Simulation summary

formula & space group & theory & volume [Å³ per atom] & lab value \\
\hline
cubic vanadium nitride & Fm-3m & r2SCAN & 8.6 & volume 8.79 Å³/atom (diffraction) \\